DFT results

## Au1 Cl1 (space group P42/ncm, #138)
rev-vdW-DF2 results
arithmetic mean of the Voigt and Reuss shear moduli: 6.49 GPa
polycrystalline Young's modulus (Hill): 17.36 GPa
single-crystal elastic constant C11: 25.57 GPa
single-crystal elastic constant C12: 19.63 GPa
single-crystal elastic constant C13: 13.77 GPa

## O2 Zr1 (space group P42/nmc, #137), +0.5% [001] uniaxial strain
PW91 results
remark: doubtful
hole conductivity effective mass (directional harmonic mean): 1.243 m_e

## Mn1 O4 V1 (space group Pmn21, #31)
PBE+U results
maximum atom-resolved spin moment: 3.166 Bohr magnetons

## PbSnSSe (space group Pmm2), -0.75% biaxial strain in the (001) plane
DFT (LDA) results
cell volume per atom: 25.2 Å³ per atom

## As1 B4 N3 (space group Pmm2, #25)
GFN1-xTB (tight binding) results
remark: doubtful: it relaxed to a cell whose proportions differ from the given one's by over 8%
N(E) within ~0.2 eV of E_F: 0.139 states/eV per atom

## Na1 O6 Ti1 V2 (space group Cm, #8)
DFT-PBEsol results
maximum atom-resolved spin moment: 1.131 Bohr magnetons

## kochkarite (PbBi4Te7) (space group P-3m1), at 4 GPa
rev-vdW-DF2 results
unit cell dimension a: 4.339 Å
cell length c: 23.37 Å
density ρ: 8.437 g cm⁻³
mean nearest-neighbor separation: 3.084 Å
mean bond length between the Pb site and its 6 nearest neighbours: 3.155 Å
experiment: PbBi4Te7 (kochkarite, P-3m1) at ambient pressure: density = 7.89 g/cm³ (calculated from X-ray cell); PbBi4Te7 (GeSb4Te7 type, trigonal, P-3m1) at ambient pressure: a = 4.42 Å

## Hf1 O4 Si1 (space group Cmmm, #65)
SevenNet-l3i5 (machine-learned potential) results
cell volume per atom: 10.3 Å³ per atom
experiment: Hf1 O4 Si1 (I41/amd): volume = 10.73 Å³/atom (diffraction)

## ordered SrZr0.5Ti0.5O3 (space group Fm-3m, #225)
revPBE results
calculated E_g^dir: 2.461 eV

## Al1 Sb2 Ti1 (space group P-4m2, #115)
SevenNet-l3i5 (machine-learned potential) results
bulk modulus B_0: 48 GPa

## LaYSc2O6 (space group P-3m1)
DFT-r2SCAN results
remark: doubtful
hole conductivity effective mass (directional harmonic mean): 1.643 m_e

## Nb1 Re1 S4, 2D form, +4.8% equibiaxial in-plane strain
DFT-PBEsol results
average electron effective mass: 1.49 m_e

## GaAlO3 (space group R3c), at 2.5 GPa
HSE06@PBE results
calculated band-gap energy: 5.83 eV
experiment: GaAlO3 (alloy, R-3c): band gap = 6.45 eV (film, XPS energy-loss onset)

## In2AlP2As (space group P3m1), on the lattice of Ga2AlP2As
PET-MAD-S 1.6 (machine-learned potential) results
bulk modulus B_0: 130 GPa

## Hf1 O7 Ru1 Sr3 (space group I4mm, #107)
AM05 results
remark: doubtful: it includes the strain energy of another functional's geometry
E_f: -2.55 eV/atom

## ordered Ge0.1875Si0.8125 (space group Cm, #8), (001) biaxial strain, ε = +1.6%
HSE06@PBE results
calculated E_g^dir: 1.399 eV

## Mo1 S2, 2D form, -1.6% equibiaxial in-plane strain
REBO (force field) results
remark: without LO-TO splitting
highest optical phonon frequency at Γ: 505 cm-1

## ordered SnS0.5Se0.5 (space group Amm2, #38)
rev-vdW-DF2 results
remark: doubtful
calculated band-gap energy: 0.40 eV

## zinc-blende ZnS (space group F-43m), +1% uniaxial strain along [110], other dimensions held
DFT-PBE results
lowest zone-center optical phonon frequency (negative if imaginary): 253.8 cm-1
mean clamped-ion dielectric constant: 5.933
n_∞ (orientational average): 2.436
experiment: unstrained ZnS (cubic, F-43m): refractive index = 2.3 (at 1060 nm, 298 K); unstrained ZnS (sphalerite, F-43m): electronic permittivity = 5.2

## Co1 Cu1 Ni6 (space group P4/mmm, #123)
optB88-vdW results
net magnetic moment μ: 0.61 Bohr magnetons per atom

## PtP2 (space group P-3m1)
r²SCAN+D3(BJ) results
cell volume per atom: 14.5 Å³ per atom
experiment: PtP2 (Pa-3): volume = 15.40 Å³/atom (diffraction)

## ordered Mg0.25Cd0.25Zn0.5Se (space group Pm, #6), +1.6% biaxial strain parallel to (001), zero out-of-plane strain
DFT-PBE results
mean nearest-neighbor separation: 2.548 Å
shortest Zn nearest-neighbour distance: 2.507 Å
longest Zn–X distance (X = first-shell neighbor): 2.569 Å

## PbNb2O6 (space group R3), +0.5% biaxial strain in the (0001) plane
DFT-r2SCAN results
elastic strain energy: 0.212 meV per atom
average of the two in-plane principal stresses (tension taken as positive): 0.936 GPa

## tetradymite-type Sb2SeTe2
SevenNet-l3i5+D3(BJ) (machine-learned potential) results
cell volume per atom: 29.6 Å³ per atom
experiment: volume = 30.32 Å³/atom (302 K, diffraction)